Computed values

Q: What does r2SCAN meta-GGA give for tetragonal Y2AgZn4Ga3 intermetallic (No. 115)?
A: The formation energy is -0.46 eV per atom.

Task: estimate the TASK result for orthorhombic Se (No. 20) (-3% uniaxial strain parallel to [010]) (remark: doubtful).
Answer: electron effective mass 0.79 electron masses

Task: estimate the DFT-LDA result for rhombohedral P (No. 166) (4 GPa).
Answer: volume 17.7 Å³ per atom
Experimentally, P (Cmce) at ambient pressure has a volume of 19.03 Å³/atom (293 K, diffraction).

Task: estimate the DFT (PBEsol) result for FePd2Se2 (Ibam) (-2.4% uniaxial strain along [010]).
Answer: density of states within about 0.2 eV of the Fermi level 0.513 states/eV per atom, largest spin moment on one atom 0.000 μB, energy relative to the unstrained cell 4.597 meV/atom and uniaxial stress, positive in tension -4.269 GPa

Q: What does DFT (PBEsol) give for MoPdSe4 (P21/c)?
A: The bulk modulus is 117 GPa.

Task: estimate the HSE12s+SOC result for tetragonal Ti3Pd5 intermetallic (No. 123) (15 GPa).
Answer: theoretical band gap 0.00 eV

Task: estimate the PET-OMat-S (machine-learned potential) result for trigonal Li14P2N6O3 (No. 147) ((0001) in-plane biaxial strain of -2.4%).
Answer: volume 8.7 Å³ per atom

Task: estimate the TM result for CaRuN3 (Cmcm).
Answer: density of states within about 0.2 eV of the Fermi level 0.458 states/eV per atom

Q: What does DFT (PBEsol) give for NiAs-type CoAs?
A: The formation energy is -0.34 eV per atom.
When CoAs (Pnma) is measured, the formation enthalpy is -40.6 kJ/mol (298.15 K).

Q: What does HSE06 hybrid DFT give for tetragonal LiAgB2S4 (No. 82)?
A: The electron effective mass is 0.42 electron masses.

Task: estimate the HSE06 hybrid DFT result for tetragonal ordered Sn0.5Si2.5N4 (No. 82).
Answer: theoretical band gap 4.76 eV

Task: estimate the PET-OMAD-S+D3(BJ) (machine-learned potential) result for monoclinic C4HAs5 (No. 14).
Answer: formation energy 0.54 eV per atom

Q: What does DFT (PBEsol) give for hexagonal La2O3 (No. 164) (-2% uniaxial strain parallel to [11-20])?
A: The mean transverse strain is 0.924 %.

Q: What does AM05 give for tetragonal Ti6Ga2C (titanium gallium carbide) (No. 123)?
A: The density of states within about 0.2 eV of the Fermi level is 1.036 states/eV per atom.

Q: What does MACE-MPA-0 (machine-learned potential) give for cubic YOH (No. 216)?
A: The volume is 12.0 Å³ per atom.

Task: estimate the DFT-LDA result for trigonal PbCd5S4Se2 (No. 156) (remark: doubtful: it includes the strain energy of another functional's geometry).
Answer: formation energy -0.54 eV per atom

Q: What does DFT (PBEsol) give for Nb6MnIn (Pm-3)?
A: The bulk modulus is 189 GPa.

Q: What does rSCAN give for CN (Pnnm) (at 8 GPa)?
A: The hole mass (harmonic mean over directions) is 0.621 m_e.

Q: What does TASK give for tetragonal Hf4Fe3Co intermetallic (No. 123)?
A: The density of states within about 0.2 eV of the Fermi level is 0.660 states/eV per atom, the spin polarisation near the Fermi level is -31.61 % and the largest spin moment on one atom is 2.075 μB.

Task: estimate the DFT (PBEsol) result for Pd6AlSb (P4/mmm) (remark: doubtful: it relaxed to a cell whose proportions differ from the given one's by over 8%).
Answer: volume 15.0 Å³ per atom

Q: What does BEEF-vdW give for cubic Co2GaGe (cobalt gallium germanide) (No. 225)?
A: The volume is 12.3 Å³ per atom.

Task: estimate the DFT (PBEsol) result for HfWTi3C5 (R3m) (at 6 GPa).
Answer: density of states within about 0.2 eV of the Fermi level 0.253 states/eV per atom

Q: What does mBEEF give for tetragonal Sn2TiO4 (tin titanium oxide) (No. 135) (+3% uniaxial strain parallel to [110])?
A: The hole mass (harmonic mean over directions) is 0.959 m_e.

Q: What does DFT-LDA give for trigonal Pb4Zn4Se7Te (No. 156) (remark: doubtful: the gap is so narrow that the bands may be crossed or inverted)?
A: The theoretical band gap is 0.03 eV.